First-principles data

Q: What does N12 give for tetragonal YC2 [I4/mmm] (+1% uniaxial strain along [110])?
A: The cell volume per atom is 13.5 Å³ per atom.
In the lab, unstrained YC2 (I4/mmm) shows a volume of 13.95 Å³/atom (diffraction).

Q: What does HSE06 give for HfTaPt4 [Pmmm]?
A: The lowest Γ-point phonon frequency excluding acoustic modes (imaginary reported as negative) is 75.18 1/cm.

Q: What does PET-OMat-S (machine-learned potential) give for TaNb4VC3 [P3m1]?
A: The C44 is 63.14 GPa, the Hill-averaged Poisson ratio is 0.324, the polycrystalline longitudinal sound velocity is 6.168 km/s, the polycrystalline shear wave velocity is 3.150 km/s and the ΘD (elastic) is 439.1 K.

Q: What does HSE06 give for CsAlC2S5O [P1]?
A: The maximum phonon frequency at Γ (simulation cell) is 1384 1/cm and the mixing enthalpy with respect to R-3 CsAlC2O6 and R-3 CsAlC2S6 is 41.50 meV atom⁻¹.

Q: What does PET-MAD-S 1.6 (machine-learned potential) give for GaAl4N5 [I-4] (at 10 GPa)?
A: The lattice thermal conductivity at room temperature, averaged over x, y and z is 121.4 W/(m·K), the phonon thermal conductivity κph in the plane normal to c at room temperature is 125.9 W/(m·K), the c-axis lattice thermal conductivity at room temperature is 112.3 W/(m·K) and the mean phonon thermal conductivity κph at room temperature, excluding phonon-isotope scattering is 126.6 W/(m·K).

Task: estimate the PBEsol result for MgCd4Te5 [I-4m2] (-2% biaxial strain in the (001) plane) (remark: without LO-TO splitting).
Answer: top zone-centre optical mode 277 1/cm

Task: estimate the SevenNet-l3i5 (machine-learned potential) result for LuCuSnS3 [P21/m].
Answer: modulus of rigidity (Hill average) 17.37 GPa, Young's modulus E in the Hill approximation 45.69 GPa, Hill-averaged Poisson ratio 0.315, polycrystalline longitudinal sound velocity 3.297 km/s, polycrystalline shear wave velocity 1.712 km/s and ΘD (elastic) 206.2 K

Q: What does r2SCAN give for Ba2SSe [R-3m] (-0.8% uniaxial strain along [0001])?
A: The strain energy is 0.362 meV atom⁻¹ and the uniaxial stress (tension positive) is -0.365 GPa.